Simulation summary

- rubidium hexafluorobromate in R-3m, #166, -1.5% biaxial strain in the (10-10) plane: TM cell volume per atom 15 Å³/atom
- EuIrGe<sub>2</sub> in R-3m, #166: DFT-HSE06 cell volume per atom 20 Å³/atom
- Mg2ZrCu in P4/mmm: mBEEF cell volume per atom 19 Å³/atom
- Li3NbO4 in I4/mmm, +1.5% biaxial strain in the (110) plane: DFT-HSE06 cell volume per atom 9 Å³/atom [experimental value: unstrained Li3NbO4 (C2/m): volume = 9.48 Å³/atom (300 K, diffraction)]
- vanadium dioxide(R), at 5 GPa: DFT-HSE06 cell volume per atom 10 Å³/atom [experimental value: VO2 (P42/mnm) at ambient pressure: volume = 9.77 Å³/atom (diffraction)]
- Co4PtNi in P6/mmm, at 6 GPa: PET-OMat-S (machine-learned potential) cell volume per atom 12 Å³/atom
- TaMoCN in Imm2: rMS-RPBEl cell volume per atom 11 Å³/atom
- magnesium orthovanadate in Cmce, #64, +3.6% uniaxial strain along [001]: DFT-r2SCAN cell volume per atom 11 Å³/atom